ordered In$_{2}$Se$_{2.5}$S$_{0.5}$ (space group Cm), uniaxially strained by +2.4% along [010], zero transverse strain by SOGGA11 -> calculated band gap E$_{g}$ 0.9 eV
BaHfV$_{2}$O$_{8}$ (space group P-3m1) by DFT-PBEsol -> K$_{0}$ 70 GPa
Y3PdAl3Si2 (space group P-62m) by PET-OMat-S (machine-learned potential) -> heat of formation -0.8 eV/atom
Li$_{2}$CdSiSe$_{2}$STe (space group Cm), +2.4% (001) biaxial strain, out-of-plane dimension fixed by DFT-r2SCAN (remark: without LO-TO splitting) -> highest optical phonon frequency at Γ 474 cm⁻¹
NaBaAs (space group P6$_{3}$/mmc) by DFT (LDA) (remark: doubtful: the k-points may have missed a band edge, or a crossing of bands) -> calculated band gap E$_{g}$ 0.3 eV
Hg$_{2}$GeTe$_{4}$ (space group I-4), +3.38% [001]/[100] shear strain by rev-vdW-DF2 -> calculated band gap E$_{g}$ 0.0 eV [experiment: unstrained Hg2GeTe4 (I-4): band gap 0.4 eV (polycrystal, Goldsmid-Sharp estimate from the measured Seebeck maximum)]
ZnTl$_{2}$Se$_{4}$ (space group I-4) by DFT-r2SCAN -> V/N 28 Å³/atom
ordered InAs$_{0.25}$P$_{0.75}$ (space group Pm-3m) by GFN1-xTB (tight binding) -> Hill-averaged shear modulus G$_{H}$ 44.20 GPa, Young's modulus (Voigt–Reuss–Hill average) 115.0 GPa, maximum zone-centre phonon frequency ω$_{max}$ of the modelled cell 277.2 cm⁻¹, mixing energy relative to InP and InAs in the Fm-3m structure -41.13 meV atom⁻¹, Poisson's ratio (Hill) 0.302, longitudinal wave speed c$_{L}$ in a polycrystal 4.868 km/s
HfTiMoCu (space group P4mm) by rSCAN (remark: doubtful: it includes the strain energy of another functional's geometry) -> heat of formation -0.1 eV/atom
InAl4Sb3As2 (space group I-4m2) by DFT (LDA) -> conduction-band effective mass 0.11 mₑ
NaIrSeS (space group Cm) by SCAN+rVV10 -> calculated band gap E$_{g}$ 1.3 eV
CsAcS$_{2}$ (space group P6$_{3}$/mmc) by DD-r2SCANH -> calculated band gap E$_{g}$ 4.6 eV
Hf3ZrO8 (space group P-43m) by DFT-PBEsol -> ε(0) 35
Ta$_{2}$GaC MAX phase by HSEsol (remark: without LO-TO splitting) -> highest optical phonon frequency at Γ 706 cm⁻¹
Mg$_{3}$Pt$_{2}$ZnGa$_{3}$ (space group P-62m) by PET-MAD-S 1.6 (machine-learned potential) (remark: without LO-TO splitting) -> highest optical phonon frequency at Γ 268 cm⁻¹
Rb$_{2}$AsPSe$_{6}$ (space group Imm2) by DFT-r2SCAN (remark: doubtful) -> harmonic mean of the directional hole effective masses 0.830 mₑ
ordered SnS$_{0.25}$Te$_{0.75}$ (space group R-3m), uniaxial [11-20] strain of +2% by PET-OMAD-S (machine-learned potential) -> V/N 29 Å³/atom
Mn$_{2}$CoGa (space group F-43m), +3.6% (001) biaxial strain, out-of-plane dimension fixed by DFT (LDA) (remark: doubtful) -> density of states N(E) averaged over approximately E$_{F}$ ± 0.2 eV 0.350 states/eV per atom, avg. Fermi velocity v$_{F}$ 1.644 10⁵ m/s, spin polarisation of the electronic states near the Fermi level 69.17 %, largest local magnetic moment (spin contribution) 2.439 μ_B, strain energy E$_{s}$ 39.71 meV atom⁻¹, average in-plane stress (tensile positive) 14.84 GPa
ordered Mg$_{0.25}$Zn$_{0.25}$Cd$_{0.25}$Hg$_{0.25}$Se (space group I-4) by DFT-PBEsol -> K$_{0}$ 53 GPa
ZrGaAl2 (space group I4/mmm), at 10 GPa by MACE-MPA-0 (machine-learned potential) -> V/N 16 Å³/atom
KCuF$_{2}$ (space group R-3m) by PBEsol+U -> V/N 21 Å³/atom
LiNaGeF6 (space group P312) by r2SCAN+SOC -> calculated band gap E$_{g}$ 7.4 eV
ZrSe (space group P4/nmm), at the lattice parameters of ZrS by WC (remark: doubtful) -> avg. Fermi velocity v$_{F}$ 4.413 10⁵ m/s
Ca$_{4}$NPTe (space group Cmcm) by r2SCAN+rVV10 -> calculated band gap E$_{g}$ 1.0 eV
InNbO$_{3}$ (space group P4mm) by DFT-HSE06 -> calculated direct band gap 2.629 eV
RbYSeTe (space group R3m) by rev-vdW-DF2 -> harmonic mean of the directional hole effective masses 0.376 mₑ
CsNO$_{2}$ (space group Imm2) by vdW-DF3-opt2 -> V/N 25 Å³/atom
CaSn$_{2}$Sb (space group P4/mmm), -4.5% (001) biaxial strain, out-of-plane dimension fixed by DFT (LDA) -> density of states N(E) averaged over approximately E$_{F}$ ± 0.2 eV 0.447 states/eV per atom, average in-plane stress (tensile positive) -7.239 GPa
VRuPtAu (space group Pmmm), (100) in-plane biaxial strain of -3% by r2SCAN+D3(BJ)-ATM (remark: doubtful) -> density of states N(E) averaged over approximately E$_{F}$ ± 0.2 eV 0.761 states/eV per atom, avg. Fermi velocity v$_{F}$ 3.331 10⁵ m/s, spin polarisation of the electronic states near the Fermi level 74.94 %, largest local magnetic moment (spin contribution) 1.693 μ_B, strain energy E$_{s}$ 28.37 meV atom⁻¹, average in-plane stress (tensile positive) -11.06 GPa
Rb$_{4}$AuBr$_{3}$ (space group Cmmm) by DFT-r2SCAN -> density 3.872 g cm⁻³, average distance from each atom to its closest neighbor 3.462 Å, a-axis lattice constant 9.829 Å, lattice constant b 13.88 Å, c-axis length 4.897 Å, mean interatomic distance between rubidium and its 6 nearest neighbouring atoms 3.469 Å
ZnCd$_{2}$C$_{3}$N$_{6}$ (space group C2/m) by r2SCAN+D3(BJ)-ATM -> V/N 12 Å³/atom
Sr$_{2}$MgAs$_{2}$ (space group Cmc2$_{1}$) by RS-DDH -> calculated band gap E$_{g}$ 1.9 eV